Calculated properties

InO₃Sc (space group R32) by PBE (remark: doubtful) => orientationally averaged effective hole mass (harmonic average) 1.465 mₑ
ScRu3C (space group Pm-3m) by PBE => atomic volume 13.5 Å³/atom
Al₂Ni₇Pb₂ (space group P6̄m2) by MACE-MPA-0 (machine-learned potential) => incompressibility 126 GPa
MAX-phase CGaMo₂, -0.8% strain applied along the [11̄00] axis by PET-OMat-S (machine-learned potential) => elastic strain energy 0.572 meV per atom, uniaxial stress σ (positive in tension) -1.667 GPa
ordered Ge₀.₅Si₀.₅O₂ (space group Cmmm), -1% strain applied along the [100] axis by PET-OMat-S+D3(BJ) (machine-learned potential) => atomic volume 8.6 Å³/atom
NbMo3S4Se4 (space group P3m1), +4.5% biaxial strain in the (0001) plane, other dimensions held by PBE+D3(BJ) => avg. NN distance r_NN 2.506 Å, d_min(Nb–first shell) 2.588 Å, longest Nb bond length in the first coordination shell 2.590 Å
CrNiSe2 (space group P-3m1), at 2.5 GPa by HSE03 => calculated band gap 0.00 eV
CuCr2S4 (space group P2/m) by PBE => density of states within about 0.2 eV of the Fermi energy 0.539 states/eV per atom, spin polarisation near the Fermi level 83.66 %, maximum local spin moment 2.534 μB, structural energy difference relative to the I41/amd form 109.5 meV per atom
BIn₃N₄ (space group Pm) by PBEsol => E_form 0.01 eV per atom
TiSiO4 (space group P2), +3% uniaxial strain along [001], other dimensions held by r2SCAN+D3(BJ) => calculated band gap 4.50 eV
Mo₃ReS₄Se₄ (space group P3m1), (0001) biaxial strain, ε = -1.5% by vdW-DF2 => density of states within about 0.4 eV of the Fermi energy 0.246 states/eV per atom, spin polarisation near the Fermi level 12.77 %, maximum local spin moment 0.304 μB
Co₂MoSi₂V (space group P4̄m2) by SevenNet-l3i5 (machine-learned potential) (remark: without LO-TO splitting) => ω_max(Γ) 396 1/cm
ordered WS₀.₂₅Se₁.₇₅ (space group Pm), (001) biaxial strain, ε = -1% by PBE+D3(BJ) => atomic volume 19.3 Å³/atom
ordered Mg₀.₂Zn₀.₈O (space group P6₃mc) by r²SCAN => atomic volume 11.9 Å³/atom
Sn2GeSi5 (space group Pm) by GFN1-xTB (tight binding) => lowest Γ-point phonon frequency excluding acoustic modes (imaginary reported as negative) 26.23 1/cm
B₂CoV (space group I4̄m2), pressure: 7.5 GPa by PBEsol => lattice parameter a 2.931 Å, lattice parameter c 14.97 Å, density ρ 6.792 g cm⁻³, avg. NN distance r_NN 1.944 Å, d_min(Co–first shell) 2.024 Å, longest Co bond length in the first coordination shell 2.119 Å
Na₂Se (space group P6₃/mmc) by r²SCAN => elastic modulus C33 31.52 GPa, elastic modulus C44 17.68 GPa
zeta-FeZn₁₃, (001) biaxial strain, ε = +1% by PBE => longest Zn bond length in the first coordination shell 3.192 Å, ε_⊥ (normal to the (001) plane) -0.838 %
CoCu (space group R3̄m), pressure: 10 GPa by MACE-MPA-0 (machine-learned potential) => atomic volume 10.9 Å³/atom
alpha-NiS (space group P6₃/mmc) by BLYP => atomic volume 14.4 Å³/atom; vs experiment: volume 13.71 Å³/atom (300 K, diffraction)
HfN (space group Fm3̄m), in the unit cell of InN by PBE => elastic modulus C44 94.08 GPa, polycrystalline Poisson's ratio ν (Hill average) 0.225, isotropic aggregate V_P 4.904 km s⁻¹, shear sound speed (polycrystalline) 2.922 km s⁻¹, Debye temperature derived from elastic moduli 406.6 K; vs experiment: unstrained HfN (Fm-3m): C44 150 GPa (295 K, neutron scattering); unstrained HfN (NaCl type, Fm-3m): Debye temperature 291 K (298 K, diffraction, X-ray Debye-Waller factors); unstrained HfN (cubic, Fm-3m): Poisson's ratio 0.25
ordered In₀.₅Sc₀.₅N (space group Pna2₁), uniaxial [100] strain of +2.4%, laterally clamped by PBEsol => elastic strain energy 5.401 meV per atom, uniaxial stress σ (positive in tension) 4.930 GPa
FeMnSSe, 2D sheet by PBEsol (remark: doubtful) => WF 4.50 eV
CuPt-type In₀.₅Al₀.₅P by PBEsol => atomic volume 22.8 Å³/atom